DFT results

Formula	Symmetry	Case	Method	Remark	Heat of formation [eV/atom]	expt.
Ti8MnWCo2	C2/m, monoclinic	-	mBEEF	doubtful: it includes the strain energy of another functional's geometry	-0.13	-
RhPt3	P4/mmm, tetragonal	-	r²SCAN	-	-0.01	-
ordered InAl0.5Ga0.5Se3	P1, triclinic	-	DFT-LDA	doubtful: it includes the strain energy of another functional's geometry	-0.57	-
AgAlSe2O8	C2/m, monoclinic	-	r²SCAN	-	-1.19	-
FrNa2Li2CuP2	C2/m	-	r²SCAN	-	-0.47	-
RuPdO4	Cmmm, orthorhombic	-	GGA-PBEsol	-	-0.85	-
HfTa2SnSe8	P2/m, monoclinic	two-dimensional structure, 1 monolayer	MS1	doubtful: it includes the strain energy of another functional's geometry	-0.77	-
ZrAuGa	P6_3mc, hexagonal	-	optPBE-vdW	doubtful: it includes the strain energy of another functional's geometry	-0.59	-
LaSn2O6	I-42m, tetragonal	-	SCAN	doubtful: it includes the strain energy of another functional's geometry	-2.07	-
ordered Cd0.5Hg0.5S0.25Te0.75	Cm, monoclinic	-	optPBE-vdW	-	-0.27	-
ordered Mg0.75Zn0.25CN2	R-3m, rhombohedral	-	RPA@r²SCAN	-	-0.50	-
Ir4Al	I4/m, tetragonal	-	DFT-LDA	doubtful: it includes the strain energy of another functional's geometry	-0.28	-
copper(I) telluride (Cu2Te)	Cmcm, orthorhombic	two-dimensional structure, 1 monolayer	DFT-LDA	doubtful: it includes the strain energy of another functional's geometry	0.19	-
ordered LaIr2Si1.75Ge0.25	I-42m, tetragonal	-	r²SCAN	-	-1.09	-
ZrRh6Ge4	P-6m2, hexagonal	-	MACE-MPA-0 (machine-learned potential)	-	-0.66	-
MgTl2SiSe4	I-42m, tetragonal	-	HSE	-	-0.75	-
Cu4In3Sn3BiSb	Pm, monoclinic	-	r²SCAN	-	0.05	-
Mg2TiCuZn2CdSi2	Amm2, orthorhombic	-	rSCAN	doubtful: it includes the strain energy of another functional's geometry	-0.15	-
α-zinc phosphide	P4_2/nmc, tetragonal	-	DFT-LDA	doubtful: it includes the strain energy of another functional's geometry	-0.09	formation enthalpy = -173 kJ/mol (give or take 0.022, from black phosphorus, at 298 K, from electromotive forces of galvanic cells)
LaAsP	P2_1/c, monoclinic	-	HSE	doubtful: it includes the strain energy of another functional's geometry	-1.22	-
NbCoP	Pnma, orthorhombic	-	r²SCAN	-	-0.88	-
Cd2Pb3Sn3S8	Pmm2, orthorhombic	-	r²SCAN	-	-0.55	-
In3GaTe2Se2	Pm	-	r²SCAN+D4+SOC	-	-0.53	-
CaLa5Au6	Immm	-	r²SCAN-L	doubtful: it includes the strain energy of another functional's geometry	-0.80	-
ordered Ge0.5Si0.5O2	Cc, monoclinic	-	r²SCAN	-	-2.39	-
ordered Hg0.25Zn0.75Se0.125S0.125Te0.75	Cm, monoclinic	-	GGA-PBEsol	-	-0.36	-
SnGe4SiN8	F-43m	-	GGA-PBEsol	-	-0.16	-
ordered MgPbTe0.75S0.25Se	P1, triclinic	-	HSE	-	-0.84	-
Pd7Ag2	P-31m, trigonal	-	HSE	doubtful: it includes the strain energy of another functional's geometry	-0.05	-
Ga6Al2As7Sb	Cm	-	r²SCAN	-	-0.44	-
Au8Zn2Sn	C2/m, monoclinic	-	HSE	doubtful: it includes the strain energy of another functional's geometry	-0.12	-
Zr3Ti2Pt	Cmmm	-	vdW-DF-cx	doubtful: it includes the strain energy of another functional's geometry	-0.34	-